GGA-PBE predicts that orthorhombic Dy3Ni2Si3 in Cmcm has a V/N of 18.2 Å³ per atom.
GGA-PBE gives trigonal zinc tin nitride (ZnSnN2) in P3m1 a calculated density of 6.268 g/cc, an average nearest-neighbor distance of 2.064 Å, a lattice constant a of 3.422 Å, a c-axis length of 5.541 Å and an average distance from the Sn site to the atoms in its nearest-neighbour shell of 2.039 Å.
GGA-PBE gives cubic cuprous oxide (Cu2O) in Pn-3m (+1.5% [110] uniaxial strain) a frequency of the lowest Γ-point optical mode (negative values denote imaginary frequencies) of 58.97 1/cm.
GGA-PBEsol gives tetragonal barium iron niobate (Ba2FeNbO6) in P4/mmm ((001)-plane biaxial strain: +2%, cell clamped out of plane) an average nearest-neighbor distance of 2.162 Å, a shortest center-to-vertex distance in the Nb coordination polyhedron of 1.956 Å and a largest Nb–ligand distance in the first coordination shell of 2.037 Å.
WC gives Cu2InSn in P4/mmm (on the lattice of Ag2InSn) a computed band gap Eg of 0.00 eV.
PET-OMat-S (machine-learned potential) predicts that trigonal cadmium germanium nitride (CdGeN2) in P3m1 (+2% (0001) biaxial strain) has a V/N of 14.4 Å³ per atom.
DFT-LDA predicts that hexagonal In3GaN4 in P63mc has a V/N of 14.0 Å³ per atom.
MACE-MPA-0 (machine-learned potential) predicts that orthorhombic ScPb2NbO6 in Amm2 (+2% (001) biaxial strain) has an elastic strain energy of 8.053 meV per atom and an average in-plane normal stress (+ tensile, − compressive) of 4.308 GPa.
SevenNet-0 (machine-learned potential) predicts that YLuSc2O6 in P-6m2 has a compression modulus of 155 GPa.
r2SCAN meta-GGA predicts that Zr2V in P-6m2 (on the lattice of Ti2V) has a DOS within ~0.2 eV of EF of 1.001 states/eV per atom and a mean magnitude of the group velocity on the Fermi surface of 3.280 10⁵ m/s.
GGA-PBE gives Y6ScGaN8 in C2/m (-0.5% uniaxial strain along [001]) a hole effective mass (harmonic mean over directions) of 0.421 m₀, an elastic strain energy of 0.273 meV per atom and a σ_uniaxial (tensile > 0) of -1.166 GPa.
PBE0 gives zinc-blende ZnSe in F-43m a computed minimum direct energy gap of 2.667 eV. As measured, it has a band gap of 2.8 eV (cubic).
GGA-PBEsol gives orthorhombic VWSi4 in Cmmm a DOS within ~0.2 eV of EF of 0.326 states/eV per atom.
GGA-PBEsol gives ZrPd2NiGe4 in Pm a DOS within ~0.2 eV of EF of 0.480 states/eV per atom.
r2SCAN meta-GGA gives rhombohedral V3Sb2 in R-3m a DOS within ~0.2 eV of EF of 0.785 states/eV per atom.
r2SCAN meta-GGA gives rhombohedral W2MoN3 in R32 (R32-ordered, unlike-pair fraction 58%) a DOS within ~0.4 eV of EF of 0.511 states/eV per atom.
GGA-PBE gives tetragonal Ba2PbSnO6 in P4/mmm a lattice constant a of 4.274 Å, a c-axis length of 8.562 Å, a calculated density of 7.396 g/cc and an average nearest-neighbor distance of 2.285 Å.
GGA-PBE predicts that tetragonal IrCu2Al3 in P4/mmm has a DOS within ~0.2 eV of EF of 0.347 states/eV per atom.
HSE06@PBE gives willemite-II Si3N4 in I-43d (at 1.5 GPa) a computed minimum direct energy gap of 5.695 eV. Measurements on Si3N4 (cubic spinel, Fd-3m) at ambient pressure find a band gap of 4.8 eV (powder, soft X-ray absorption and emission spectroscopy).
optB86b-vdW gives 8H-silicon carbide (under uniaxial strain of +1.5% in the [11-20] direction, other dimensions fixed) a computed minimum direct energy gap of 2.874 eV. Experiment gives unstrained SiC (cubic, F-43m) a smallest direct gap of 6.0 eV (300 K).
GGA-PBE gives ST12 germanium (under uniaxial strain of +2.4% in the [110] direction, other dimensions fixed) an average nearest-neighbor distance of 2.537 Å, a shortest center-to-vertex distance in the Ge coordination polyhedron of 2.535 Å and a largest Ge–ligand distance in the first coordination shell of 2.567 Å.
AM05 gives orthorhombic ScWPt2 in Amm2 a DOS within ~0.2 eV of EF of 0.481 states/eV per atom and a mean magnitude of the group velocity on the Fermi surface of 2.916 10⁵ m/s.
MACE-MPA-0 (machine-learned potential) gives trigonal V2HfCN2 in P3m1 a GH of 132.9 GPa, a Young's modulus (Voigt–Reuss–Hill average) of 341.8 GPa, an elastic modulus C11 of 433.2 GPa, an elastic modulus C12 of 175.7 GPa, an elastic modulus C13 of 191.1 GPa and an elastic modulus C33 of 409.5 GPa.
GGA-PBEsol gives alpha′-Ag3In in Pm-3m (remark: doubtful) a mean magnitude of the group velocity on the Fermi surface of 12.51 10⁵ m/s.